Computed values

CdGeN2 in I-42d by SCAN0 => calculated band gap 3.1 eV
C2H8ClN5O in P-1, uniaxial strain ε = -1.5% along [001] by SCAN0 => calculated smallest direct gap 6.899 eV
Ca2LuPd7P3 in I-4m2 by DFT-HSE06 => formation energy -1.1 eV/atom
Sc2Co2Al in Immm by DFT-r2SCAN => density of states within about 0.2 eV of the Fermi level 0.787 states/eV per atom, shear modulus (Hill average) 39.13 GPa, Young's modulus (Hill average) 106.2 GPa, Poisson's ratio (Hill average) 0.356, longitudinal speed of sound in a polycrystal 5.937 km/s, transverse speed of sound in a polycrystal 2.804 km/s
fersmite (CaNb2O6) by DFT-r2SCAN => formation energy -3.2 eV/atom; vs experiment: formation enthalpy -2664 kJ/mol (powder, 298.15 K)
MgCdHg4S6 in Cm by DFT-r2SCAN => calculated band gap 0.8 eV
Al5P2Sb3 in Imm2 by DFT-PBEsol => volume 25 Å³/atom
MoAl5 in P321 by r2SCAN+rVV10 => formation energy -0.3 eV/atom
Hg3MgS4 in Amm2 by DFT-PBEsol (remark: without LO-TO splitting) => highest zone-center phonon frequency 331 cm-1
Fe2Ni3Pd4 in C2/m by DFT-HSE06 => net magnetic moment 1.2 μB/atom
Pb2Cd2ZnSe5 in Cm by DFT-HSE06 => calculated smallest direct gap 2.055 eV
Eu3Sn2Se2Te3 in C2/m by DFT-HSE06 => largest spin moment on one atom 6.947 μB
FeNiAg2 in P4mm, with the lattice vectors of FeNiCu2 by optPBE-vdW => density of states within about 0.2 eV of the Fermi level 0.639 states/eV per atom, mean Fermi velocity 3.832 10⁵ m/s, spin polarisation near the Fermi level -47.26 %, largest spin moment on one atom 2.394 μB, magnetocrystalline anisotropy (positive for an easy axis) -0.026 meV/atom, magnetocrystalline anisotropy per volume (positive for an easy axis) -0.352 MJ/m³
NaFeH3 in P6_3/mmc, spin-parallel state by DFT-r2SCAN (remark: doubtful: the result may have an error that comes from the set-up or the analysis) => largest spin moment on one atom 1.780 μB
AgCuAlInS4 in I-4 by MACE-MPA-0 (machine-learned potential) => bulk modulus 63 GPa
WCo3 in P-6m2 by DFT-r2SCAN => net magnetic moment 1.2 μB/atom